Compound & Symmetry & Method & Remark & Result & expt. \\
\hline
PbCdTeO$_6$ & P321 & HSE06 & - & calculated smallest direct gap 0.82 eV & - \\
Li2NdCuOSeS & Pmmn & HSE06 & 4f levels left out & calculated smallest direct gap 3.08 eV & - \\
LaBi$_2$Cu$_3$O$_3$S$_3$ & Pmmn & HSE06 & - & calculated smallest direct gap 2.17 eV; calculated band gap in the presence of spin-orbit coupling 1.71 eV & - \\
Cs$_4$AuI$_3$ & P4/mmm & HSE06 & - & calculated smallest direct gap 3.62 eV & - \\
ordered Ge$_{0.125}$Si$_{0.875}$ & P6$_3$mc & HSE06 & - & calculated smallest direct gap 0.79 eV; calculated band gap in the presence of spin-orbit coupling 0.76 eV & - \\
U$_2$B$_2$O$_8$(SeO$_3$) & P-1 & HSE06 & - & calculated smallest direct gap 3.62 eV; calculated band gap in the presence of spin-orbit coupling 3.25 eV & - \\
ordered Mg$_{0.75}$Zn$_{0.25}$O & I4/mmm & HSE06 & - & calculated smallest direct gap 5.47 eV; mass per unit volume 4.47 g/cm^3; energy relative to competing phases 29 meV per atom & - \\
hexagonal YGaO$_3$ & P6$_3$cm & HSE06 & - & calculated smallest direct gap 4.76 eV & - \\
ordered In$_{0.25}$Ga$_{0.75}$Sb$_{0.75}$As$_{0.25}$ & P6$_3$mc & HSE06 & - & calculated smallest direct gap 0.26 eV; calculated band gap in the presence of spin-orbit coupling 0.00 eV; mass per unit volume 5.51 g/cm^3; energy relative to competing phases 53 meV per atom & - \\
IrN$_4$F$_2$ & I4$_1$/a & HSE06 & - & calculated smallest direct gap 3.23 eV & - \\
AgSbO$_3$ & Fd-3m & HSE06 & - & calculated smallest direct gap 2.12 eV & band gap 2.3 eV (powder, spectroscopic ellipsometry) \\
Pb$_3$Ti$_2$O$_7$ & Cmc2$_1$ & HSE06 & - & calculated smallest direct gap 3.49 eV & - \\
ordered Hg$_{0.5}$Cd$_{1.5}$OF$_2$ & Ibca & HSE06 & - & calculated smallest direct gap 3.00 eV; calculated band gap in the presence of spin-orbit coupling 2.97 eV & - \\
MnClF & Pmmn & HSE06 & - & calculated smallest direct gap 5.06 eV & - \\
AgZn$_2$AlO$_4$ & I-42m & HSE06 & - & calculated smallest direct gap 2.43 eV; calculated band gap in the presence of spin-orbit coupling 1.88 eV & - \\
inverse spinel NiGa$_2$O$_4$ & Imma & HSE06 & - & calculated smallest direct gap 3.07 eV & NiGa2O4 (alloy, Fd-3m): band gap 3.8 eV (film, spectroscopic ellipsometry) \\